First-principles data

Within DFT (LDA), orthorhombic ordered Mg0.8Hg0.2O (space group Immm, orthorhombic) is found to have a compression modulus of 164 GPa.
Within DFT (r2SCAN), half-Heusler ScNiBi (biaxially strained by -2.4% in the (001) plane) is found to have an energy relative to the unstrained structure of 16.28 meV per atom and a mean in-plane normal stress in the tension-positive convention of -5.561 GPa.
Within DFT (LDA), trigonal Rb2PtC2 (space group P-3m1, trigonal) is found to have a theoretical E_gap of 1.06 eV.
orthorhombic LaPd (space group Cmcm, orthorhombic) was studied in DFT (r2SCAN), where its crystal density equals 7.947 g/cc, its mean nearest-neighbor separation equals 3.056 Å, its a equals 3.981 Å, its lattice constant b equals 11.10 Å, its cell length c equals 4.642 Å and its mean Pd-site bond distance (CN = 9) equals 3.098 Å. Measurements on LaPd (Cmcm) find a = 3.947, b = 11.036, c = 4.663 Å (Guinier powder diffraction, on the paper's own axes).